Ga3BP4 (space group Amm2); DFT-HSE06; volume: 18.0 Å³ per atom
ordered CaSe0.25Te0.75 (space group Cmmm); DFT-PBEsol; volume: 29.7 Å³ per atom
LiCa2NS (space group P4/mmm); PET-OMat-S (machine-learned potential); bulk modulus: 63 GPa
Ti3Si4 (space group I4/mmm); DFT-PBEsol; volume: 14.4 Å³ per atom
Ga2B2AsP3 (space group Pm); DFT-PBEsol; shear modulus (Hill average): 79.53 GPa; Young's modulus (Hill average): 192.3 GPa; Poisson's ratio (Hill average): 0.209; Vickers hardness (empirical estimate): 12.01 GPa; longitudinal speed of sound in a polycrystal: 7.110 km/s
NbMo2 (space group Cmmm), in the WMo2 lattice; DFT-PBEsol; electron-phonon coupling constant λ: 0.280; electrons' mean free path at 300 K: 17.53 nm
YCd2BiO6 (space group R3); r²SCAN+rVV10; formation energy: -1.89 eV per atom
InS (space group Pnnm), -1.2% biaxial strain in the (100) plane; vdW-DF2; volume: 28.1 Å³ per atom; vs observed: unstrained InS (Pnnm): volume = 23.29 Å³/atom (diffraction)
Zr2Cu3Si (space group R-3m), in the Zr2Rh3Si lattice; DFT-r2SCAN; theoretical band gap: 0.00 eV
VPtNi (space group P-6m2); optB86b-vdW; density of states within about 0.2 eV of the Fermi level: 0.723 states/eV per atom; mean Fermi velocity: 4.184 10⁵ m/s
pyroxene-type BiGaO3, ε_biax = +0.75% in the (010) plane; DFT-HSE06; theoretical band gap: 3.09 eV
NiAs-type chromium(II) selenide; PBEsol+DMFT (remark: not the ground state); largest lasting moment of a d shell in the paramagnet: 4.004 μB; largest instantaneous moment of a d shell: 4.134 μB
Ti3Cu2 (space group I4/mmm); DFT-HSE06; density of states within about 0.2 eV of the Fermi level: 0.719 states/eV per atom; shear modulus (Hill average): 50.85 GPa; Young's modulus (Hill average): 135.2 GPa; elastic constant C11: 187.9 GPa; elastic constant C12: 103.3 GPa; elastic constant C13: 116.7 GPa
PdNiB2 (space group Pmn21); DFT-PBEsol; volume: 9.1 Å³ per atom
TiCu3 (space group Pmmn), under uniaxial strain of -1% in the [100] direction; DFT-r2SCAN; volume: 12.5 Å³ per atom
SrHfPdAs2 (space group I-4m2), on the lattice of SrHfNiAs2; DFT-r2SCAN; lowest optical phonon at the zone centre (negative if imaginary): 78.05 cm⁻¹
Ir8PdPt (space group P4/m); DFT (LDA); volume: 13.9 Å³ per atom
AlWN3 (space group Ama2); r²SCAN+rVV10 (remark: doubtful: it includes the strain energy of another functional's geometry); formation energy: -0.69 eV per atom
CdSiP2 (space group Pna21), on the lattice of ZnSiP2; DFT-HSE06; mean distance to the nearest neighbour: 2.245 Å; mean distance from the Cd site to its 4 nearest neighbours: 2.465 Å
Na2AlGaSe4 (space group I-4); DD-r²SCANH; theoretical band gap: 4.04 eV
RuPtO4 (space group Cmmm), -2.4% biaxial strain in the (001) plane; DFT-PBEsol; volume: 10.3 Å³ per atom
Be2Mg3Se5 (space group R3m); DFT-r2SCAN; formation energy: -1.17 eV per atom
TaNb2TiC4 (space group P3m1); DFT-HSE06 (remark: doubtful); density of states within about 0.2 eV of the Fermi level: 0.352 states/eV per atom
silver aluminium sulfide (space group Pna21); MACE-MPA-0 (machine-learned potential); highest zone-centre vibration of the computed cell: 435.2 cm⁻¹
ZnGeSb (space group P-3m1); optPBE-vdW; density of states within about 0.2 eV of the Fermi level: 0.213 states/eV per atom
Sc2GaAlN4 (space group C2/m); DFT-r2SCAN; shortest distance from Ga to its first shell of neighbours: 2.144 Å; longest distance from Ga to its first shell of neighbours: 2.145 Å
RbTaSI3Cl (space group P1); DFT-PBEsol (remark: doubtful); electron effective mass: 1.41 electron masses
CdZn2S2Se (space group Imm2); DFT-PBEsol; volume: 21.9 Å³ per atom
BaAl2AuZn (space group I4mm); DFT-PBEsol; volume: 21.9 Å³ per atom
V4ZnC2S (space group P-6m2); SG4; volume: 11.3 Å³ per atom
AlBP2 (space group R3m), -1% uniaxial strain along [0001]; DFT (LDA); volume: 15.5 Å³ per atom
Cs2NaWF6 (space group Fm-3m); DFT-r2SCAN (remark: without LO-TO splitting); highest zone-center phonon: 518 cm⁻¹